Simulation summary

an estimate of Ce³⁺'s light (PBEsol ΔSCF and a learned potential's force constants, scaled to measurement) predicts that Sr3Ga2N4 (C2/c) has an est. Ce(III) 5d-to-4f transition energy in emission of 2.01 eV.

r2SCAN predicts that orthorhombic CaTi$_2$O$_5$ (Pmmn, No. 59) has a heat of formation of -3.40 eV atom⁻¹.

the study of doping limits (r2SCAN, against HSE06's band edges) predicts that cubic ordered Ga$_{0.875}$Al$_{0.125}$As (F-43m, No. 216) has an n-type doping limit below the CBM of -0.31 eV, a p-type dopability limit above the valence band edge of -0.66 eV and a lower of the two doping limits, each measured into the gap from its band edge of -0.66 eV.

r2SCAN predicts that orthorhombic Zr$_2$Ni$_2$Pb(001) (Cmmm, No. 65) (slab: large) has a r²SCAN ΔE$_{ads}$(Cl) of -3.13 eV, an E$_{ads}$ of OH (r2SCAN) of -2.45 eV and a r2SCAN adsorption energy of Cl relative to that of OH of -0.681 eV.